First-principles data

DFT-r2SCAN run on ScZrSnN [P6̄m2, hexagonal] finished: volume = 17.0 Å³ per atom
DFT-HSE06 run on Nb3Au2 [I4/mmm], +3% uniaxial strain along [100] (remark: without LO-TO splitting) finished: highest zone-center phonon = 252 cm⁻¹
DFT-r2SCAN run on ilmenite-type ZnGeO₃ [R3̄, rhombohedral], biaxial ε∥ = -1.5%, (112̄0) plane finished: lowest optical phonon at the zone centre (negative if imaginary) = 140.3 cm⁻¹, mean electronic relative permittivity = 3.986, long-wavelength refractive index (mean over directions) = 1.997
DFT-r2SCAN run on MgPb₂SnTe₂S₂ [P2/m, monoclinic] finished: highest zone-centre vibration of the computed cell = 235.7 cm⁻¹
optB86b-vdW run on Cs₂NaTa₃O₉ [P3̄m1, trigonal] finished: computed band gap = 2.00 eV
DFT-PBEsol run on Sr₄Pd₄SbAs₃ [Imm2, orthorhombic] (remark: doubtful) finished: density of states within about 0.4 eV of the Fermi level = 0.617 states/eV per atom
rVV10 run on Mg₂Ga₂S₂Se₃ [P3̄m1, trigonal] finished: elastic constant C33 = 57.58 GPa, elastic constant C44 = 12.53 GPa, Poisson's ratio (Hill average) = 0.277
DFT-PBEsol run on La2O2Se [P-3m1], at 1 GPa finished: volume = 19.9 Å³ per atom; vs experimental value: La2O2Se (P-3m1) at ambient pressure: volume = 20.44 Å³/atom (diffraction)
r2SCAN+rVV10 run on ZrSn₂S₂Se₄ [P3̄m1, trigonal] finished: volume = 24.9 Å³ per atom
HSE12s run on MgHfPtZn [F4̄3m, cubic], biaxial ε∥ = +0.75%, (001) plane finished: density of states within about 0.2 eV of the Fermi level = 0.376 states/eV per atom, mean Fermi velocity = 5.086 10⁵ m/s, energy relative to the unstrained cell = 0.672 meV/atom, mean in-plane stress, positive in tension = 0.877 GPa
PET-MAD-S 1.6 (machine-learned potential) run on Cs2Li2SSe [P4mm] finished: volume = 27.3 Å³ per atom
DFT-r2SCAN run on RbAgF₅ [C2/m, monoclinic] (remark: doubtful: two programs disagree under PBEsol) finished: lattice constant a = 9.278 Å, lattice constant c = 6.257 Å, mean distance from the Rb site to its 14 nearest neighbours = 3.115 Å
DFT-r2SCAN run on Ga₂Al₂As₃Sb [R3m, rhombohedral] finished: hole mass (harmonic mean over directions) = 0.166 m_e
PET-OMAD-S+D3(BJ) (machine-learned potential) run on In2GaTeSe2 [P3m1], -1.6% uniaxial strain along [11-20] finished: energy relative to the unstrained cell = 1.329 meV/atom, uniaxial stress, positive in tension = -0.960 GPa
r2SCAN+SOC run on Hf2N [Pnnm] finished: density of states within about 0.2 eV of the Fermi level = 0.391 states/eV per atom, energy relative to the P-3m1 structure = 8.65 meV/atom
DFT-r2SCAN run on MgZrN₂ [Pnma, orthorhombic] finished: density = 4.488 g/cm³, mean distance to the nearest neighbour = 2.103 Å, lattice constant a = 6.426 Å, lattice constant b = 4.468 Å, lattice constant c = 7.399 Å, mean distance from the Zr site to its 5 nearest neighbours = 2.158 Å